Calculations on NbLaBa2O6 [C2/m] with DFT-r2SCAN yield a static dielectric constant ε0 of 48. Experiment gives it a static permittivity of 45 (Hakki-Coleman resonator).
With DFT-PBEsol, we obtain for Ba2ErSbO6 [Fm-3m] a net magnetic moment μ of 0.3 Bohr magnetons per atom.